Computed values

Q: What does PET-OMat-S (machine-learned potential) give for TaPd (P4/nmm, tetragonal) (-2% strain applied along the [100] axis)?
A: The strain energy per atom is 0.432 meV atom⁻¹ and the uniaxial normal stress (compression negative) is -0.479 GPa.

When CsUTiTe5 (Pmma) is measured, a = 6.13, b = 8.24, c = 10.363 Å (single crystal, 113 K, single-crystal X-ray diffraction, on the paper's own axes).
Task: estimate the DFT (PBEsol) result for CsUTiTe5 (Pmma, orthorhombic).
Answer: a-axis lattice constant 6.066 Å, b 8.355 Å, unit-cell edge length c 10.08 Å, D_calc 6.872 g/cm³, mean nearest-neighbour distance 3.004 Å and min. Ti–1NN distance 2.775 Å

Task: estimate the hybrid DFT (HSE06) result for Pt2CoPdNi4Si4 (Amm2, orthorhombic) (ε_biax = -0.5% in the (001) plane).
Answer: V/N 12.0 A^3/atom

Q: What does HSE06+D3(BJ) give for TaW3S5Te3 (Pm, monoclinic)?
A: The near-Fermi-level density of states (DOS, window half-width ≈ 0.4 eV) is 0.272 states/eV per atom.

Q: What does hybrid DFT (HSE06) give for Ta2Nb7 (C2/m) (at 4 GPa)?
A: The V/N is 17.5 A^3/atom.

Q: What does hybrid DFT (HSE06) give for Hf2Zr2C3O (R-3m, rhombohedral) (under 15 GPa)?
A: The V/N is 11.8 A^3/atom.

Q: What does DFT (PBEsol) give for Ag6Pd (R-3) (remark: without LO-TO splitting)?
A: The highest Γ-point phonon frequency is 173 cm^-1.

Task: estimate the DFT (PBEsol) result for NiO2F (C222_1, orthorhombic).
Answer: lowest optical phonon frequency at Γ (imaginary shown as negative) 123.0 cm^-1

Q: What does HSE06+D3(BJ) give for La2PBr2 (P-3m1, trigonal)?
A: The calculated E_gap is 0.00 eV.

Task: estimate the WC result for Ag5Pd5Sn2 (Pmm2, orthorhombic) (Pmm2 ordered phase, 58% dissimilar pairs) (remark: doubtful: it includes the strain energy of another functional's geometry).
Answer: E_f -0.20 eV per atom

Q: What does DFT (r2SCAN) give for MgPbZn2Se2S2 (Cm, monoclinic)?
A: The low-frequency dielectric constant is 15.9.

In experiments on unstrained Ta2O5 (Pmmm), the volume is 12.73 Å³/atom (diffraction).
Task: estimate the CHGNet 0.3.0 (machine-learned potential) result for B-Ta2O5 (C2/c) (-1% biaxial strain in the (100) plane).
Answer: V/N 12.3 A^3/atom

Task: estimate the DFT (PBEsol) result for TaMnNiRh (I-4m2, tetragonal).
Answer: net magnetization 0.00 μ_B/atom

Task: estimate the DFT (r2SCAN) result for hcp aluminium (shear strain of +1.8% between the [0001] and [11-20] directions).
Answer: mean nearest-neighbour distance 2.811 Å, min. Al–1NN distance 2.811 Å and maximum first-shell Al–neighbour separation r_max 2.852 Å

Task: estimate the DFT (PBEsol) result for Rb2ScRuO6 (Fm-3m, cubic) (cell parameters taken from K2ScRuO6).
Answer: mean nearest-neighbour distance 2.082 Å and avg. NN distance at the Rb site (12 neighbors) 2.803 Å

Q: What does DFT (r2SCAN) give for SrRu2Ga5 (Immm) (+4.5% shear strain between [010] and [100])?
A: The mean nearest-neighbour distance is 2.555 Å, the min. Sr–1NN distance is 3.269 Å and the maximum first-shell Sr–neighbour separation r_max is 3.981 Å.

Q: What does HLE16 give for CS2 (carbon bisulfide) (Cmce, orthorhombic)?
A: The calculated E_gap is 3.72 eV.

Q: What does PET-OMAD-S+D3(BJ) (machine-learned potential) give for Al4SnSiTe2 (I-4) (+1% biaxial strain in the (001) plane)?
A: The V/N is 27.3 A^3/atom.

Task: estimate the DFT-LDA result for CdPbPSb (I2_12_12_1, orthorhombic) (cell parameters taken from CdPbAsSb).
Answer: calculated E_gap 0.00 eV

Q: What does DFT (PBEsol) give for Sr2WTiO6 (C2/m, monoclinic) (ε = -2.4% along [100], all other strain components zero)?
A: The mean nearest-neighbour distance is 2.085 Å, the min. O–1NN distance is 1.936 Å and the maximum first-shell O–neighbour separation r_max is 1.963 Å.

Task: estimate the SevenNet-l3i5 (machine-learned potential) result for Pt5Ag (P-62m, hexagonal).
Answer: E_f 0.03 eV per atom

Q: What does PBEsol+D3 give for MgHg2Zn3Te6 (Pmm2, orthorhombic) (under 3 GPa)?
A: The calculated lowest direct bandgap is 0.915 eV.

Task: estimate the DFT (r2SCAN) result for LiMgPdSn (P4_222, tetragonal).
Answer: near-Fermi-level density of states (DOS, window half-width ≈ 0.4 eV) 0.272 states/eV per atom and energy per atom referenced to the F-43m atomic arrangement 76.93 meV atom⁻¹

Q: What does MACE-MPA-0 (machine-learned potential) give for VInF3 (Pm-3m)?
A: The V/N is 15.8 A^3/atom.

Q: What does DFT (PBEsol) give for AuAsTe (C2/c, monoclinic) (remark: doubtful: it relaxed to a cell whose proportions differ from the given one's by over 8%)?
A: The E_f is -0.05 eV per atom.

As measured, unstrained MnTe2 (Pa-3) has a volume of 27.89 Å³/atom (diffraction).
Q: What does rev-vdW-DF2 give for MnTe2 (manganese ditelluride) (Cmce, orthorhombic) (ε_biax = +1.6% in the (001) plane)?
A: The V/N is 26.0 A^3/atom.

Task: estimate the DFT (r2SCAN) result for B19 VPt (under 5 GPa).
Answer: calculated E_gap 0.00 eV

Q: What does SOGGA11 give for Sc6TeO12 (R-3, rhombohedral) (remark: doubtful)?
A: The me* is 2.34 m_0.

Q: What does HSE06+D3(BJ) give for C4H10N2S4 (P2_1/c, monoclinic)?
A: The calculated lowest direct bandgap is 1.635 eV and the orientationally averaged effective hole mass (harmonic average) is 1.296 m_0.

Q: What does HSE03 give for SrTa4O11 (P6_322, hexagonal)?
A: The calculated E_gap is 4.75 eV.

Task: estimate the hybrid DFT (HSE06) result for ε-cobalt monosilicide (ε = +2% along [111], all other strain components zero).
Answer: calculated E_gap 0.00 eV

Q: What does DFT (r2SCAN) give for Nb3V5Ni (Imm2, orthorhombic)?
A: The V/N is 14.6 A^3/atom.